DFT results

Within HSE06, substitutional Bi on the S site (next to 2 Cu) in RbGd2CuS4 (Cmcm) (1 in 16) is found to have a calculated widest gap in the density of states around EF of 0.347 eV and a calculated energy gap between occupied and unoccupied states of 0.000 eV. HfSi2O6 (C2/c) was studied in DD-r²SCANH, where its calculated widest gap in the density of states around EF equals 9.463 eV and its calculated energy gap between occupied and unoccupied states equals 9.463 eV. Within PBEsol, Be4FeSi (F-43m) is found to have a calculated widest gap in the density of states around EF of 0.760 eV and a calculated energy gap between occupied and unoccupied states of 0.760 eV. In experiments on Mg3CdTe4 (alloy, F-43m), the band gap is 2.8 eV (film). Substitutional Sb on the Te site (next to 2 Cd and 2 Mg) in Mg3CdTe4 (P-4m2) (1 in 16) was studied in HSE06 (remark: doubtful), where its calculated widest gap in the density of states around EF equals 1.742 eV, its total spin moment per cell equals 1 Bohr magnetons and its largest local magnetic moment (spin contribution) equals 0.410 Bohr magnetons. Within r2SCAN, La4CoCl5 (C2/m) is found to have a calculated widest gap in the density of states around EF of 0.275 eV and a calculated energy gap between occupied and unoccupied states of 0.275 eV. Within rSCAN, substitutional Si on the In site (next to 1 As and 3 P) in In2Ga2P3As (Cm) (25% Si) is found to have a calculated widest gap in the density of states around EF of 0.995 eV and a calculated energy gap between occupied and unoccupied states of 0.000 eV. Substitutional Ga on the Ta site in wolframite-type ScTaO4 (1 in 4) was studied in AK13, where its calculated widest gap in the density of states around EF equals 3.164 eV and its calculated energy gap between occupied and unoccupied states equals 0.925 eV. A neutral Br vacancy in Y2O2BrI (P4mm) (48-atom cell) was studied in r²SCAN+D3(BJ), where its calculated widest gap in the density of states around EF equals 2.499 eV and its calculated energy gap between occupied and unoccupied states equals 0.841 eV. Experimentally, Mg2Ge (Fm-3m) has a band gap of 0.57 eV (CaF2 type, indirect, optical). Within DD-r²SCANH, cubic Mg2Ge is found to have a calculated widest gap in the density of states around EF of 0.680 eV and a calculated energy gap between occupied and unoccupied states of 0.680 eV. InGaAl2N4 (I-4) was studied in LDA, where its calculated widest gap in the density of states around EF equals 2.138 eV and its calculated energy gap between occupied and unoccupied states equals 2.138 eV. Within HSE12, substitutional Mn on the Fe site in H2FePO5 (C2/c) (1 in 4) (remark: not the ground state) is found to have a calculated widest gap in the density of states around EF of 4.229 eV, a calculated energy gap between occupied and unoccupied states of 4.229 eV, a total spin moment per cell of 19 Bohr magnetons and a largest local magnetic moment (spin contribution) of 4.233 Bohr magnetons. Within PBEsol, substitutional Ge on the As site (site 3 of 4) in InAl4PAs4 (R3m) (1 in 16) (remark: doubtful: the moment doesn't fit the electron count, so bands are partly filled on this k-mesh) is found to have a calculated widest gap in the density of states around EF of 0.729 eV and a calculated energy gap between occupied and unoccupied states of 0.000 eV. Measurements on CdO (rocksalt, Fm-3m) find a band gap of 0.84 eV (300 K, indirect). CdO (Pmmn) was studied in PBE0, where its calculated widest gap in the density of states around EF equals 1.934 eV and its calculated energy gap between occupied and unoccupied states equals 1.934 eV. Within HSE06, substitutional Hg on the Ga site (site 1 of 2) in SrGa4O7 (C2/c) (1 in 8) is found to have a calculated widest gap in the density of states around EF of 2.533 eV, a calculated energy gap between occupied and unoccupied states of 1.329 eV, a total spin moment per cell of 1 Bohr magnetons and a largest local magnetic moment (spin contribution) of 0.240 Bohr magnetons. Within DD-r²SCANH, substitutional Mn on the Mg site in MgCN2 (R-3m) (1 in 8) is found to have a calculated widest gap in the density of states around EF of 5.946 eV, a calculated energy gap between occupied and unoccupied states of 5.946 eV, a total spin moment per cell of 5 Bohr magnetons and a largest local magnetic moment (spin contribution) of 4.582 Bohr magnetons. Within HSE06, substitutional In on the Zn site in Zn2CdTe3 (Cmc2_1) (25% In) is found to have a calculated widest gap in the density of states around EF of 1.156 eV and a calculated energy gap between occupied and unoccupied states of 0.000 eV. InTaO4 (Cmmm) was studied in HSE06, where its calculated widest gap in the density of states around EF equals 4.150 eV and its calculated energy gap between occupied and unoccupied states equals 4.150 eV. Pb2CdSeTe2 (P-3m1) was studied in M05-2X, where its calculated widest gap in the density of states around EF equals 2.837 eV and its calculated energy gap between occupied and unoccupied states equals 2.837 eV. Within PBE0, substitutional Sr on the Zr site (8-fold site) in Zr3GeO8 (I-42m) (1 in 6) is found to have a calculated widest gap in the density of states around EF of 3.854 eV, a calculated energy gap between occupied and unoccupied states of 1.859 eV, a total spin moment per cell of 2 Bohr magnetons and a largest local magnetic moment (spin contribution) of 0.453 Bohr magnetons. In the lab, SnO2 (Pbcn) shows a band gap of 3.74 eV (film, optical transmission). Within DSH, α-PbO2-type SnO2 (Pbcn) is found to have a calculated widest gap in the density of states around EF of 4.434 eV and a calculated energy gap between occupied and unoccupied states of 4.434 eV. Within r2SCAN, substitutional Cd on the In site (site 3 of 6) in a sheet of In6Ga2TeSe7 (1 in 12) is found to have a calculated widest gap in the density of states around EF of 1.247 eV and a calculated energy gap between occupied and unoccupied states of 0.342 eV. Cd substituting for La in monoclinic LaTaO4 (P21/c) (1 in 4) was studied in HISS, where its calculated widest gap in the density of states around EF equals 3.190 eV, its calculated energy gap between occupied and unoccupied states equals 2.645 eV, its total spin moment per cell equals 1 Bohr magnetons and its largest local magnetic moment (spin contribution) equals 0.664 Bohr magnetons. A neutral F vacancy in perovskite KVF3 (Pm-3m) (40-atom cell) was studied in TM (remark: not the ground state; doubtful: the moment doesn't fit the electron count, so bands are partly filled on this k-mesh), where its calculated widest gap in the density of states around EF equals 0.642 eV and its calculated energy gap between occupied and unoccupied states equals 0.000 eV. Within revM11, Mg3Nb6O11 (P-3m1) is found to have a calculated widest gap in the density of states around EF of 6.584 eV and a calculated energy gap between occupied and unoccupied states of 6.584 eV.